Formula & Space group & Case & Functional & Remark & Highest phonon wavenumber at q = 0 (without LO–TO splitting) [cm-1] & experiment \\
\hline
half-Heusler titanium nickel tin & - & +2.25% biaxial strain in the (001) plane & SCAN & without LO-TO splitting & 268 & unstrained TiNiSn (F-43m): highest zone-centre phonon = 255 cm⁻¹ (Raman spectroscopy) \\
zinc-blende aluminum phosphide & - & - & GGA-PBE & without LO-TO splitting & 426 & zone-centre TO phonon = 54.6 meV, or 440 cm⁻¹ (300 K) \\
CuNaS & P4/nmm, No. 129 & - & GGA-PBEsol & without LO-TO splitting & 269 & - \\
VN & P63/mmc & - & GGA-PBE & without LO-TO splitting & 695 & - \\
SnGeO$_4$ & Cmmm, No. 65 & +0.75% shear strain between [100] and [001] & MACE-MPA-0 (machine-learned potential) & without LO-TO splitting & 733 & - \\
Al$_8$C$_3$Ge$_3$ & C2/m, No. 12 & - & PET-OMat-S (machine-learned potential) & without LO-TO splitting & 715 & - \\
TiSi$_5$C$_6$ & P3m1, No. 156 & - & GGA-PBEsol & without LO-TO splitting & 898 & - \\
La$_2$ZnP$_2$Te & P$\bar{6}$m2, No. 187 & +1.5% biaxial strain in the (0001) plane, other dimensions held & PET-MAD-S 1.6 (machine-learned potential) & without LO-TO splitting & 409 & - \\
YNbO$_4$ (yttrium niobate) & P2$_1$, No. 4 & - & GGA-PBEsol & without LO-TO splitting & 756 & YNbO4 (M fergusonite (monoclinic), C2/c): highest zone-centre phonon = 815 cm⁻¹ (powder, Raman-active modes only, Raman spectroscopy) \\
CsCl-type AlPd & - & at 5 GPa & revPBE & without LO-TO splitting & 239 & - \\
wurtzite BP & P63mc & -0.5% biaxial strain in the (0001) plane & GGA-PBE & without LO-TO splitting & 808 & unstrained BP (zinc blende, F-43m): highest zone-centre phonon = 794 cm⁻¹ (300 K, Raman scattering) \\
Sn$_2$SSe & - & 2D sheet & PET-OMAD-S (machine-learned potential) & without LO-TO splitting & 265 & - \\
NbSe$_2$ (niobium diselenide) & - & 2D sheet & MS2 & without LO-TO splitting & 314 & - \\
NiHfGeSi & Pm, No. 6 & - & PET-OMat-S (machine-learned potential) & without LO-TO splitting & 349 & - \\
VBa$_2$SbO$_6$ & P4/mmm, No. 123 & - & MACE-MPA-0 (machine-learned potential) & without LO-TO splitting & 536 & - \\
Lu2CoAl8 & P4/mmm & - & PET-OMat-S (machine-learned potential) & without LO-TO splitting & 373 & - \\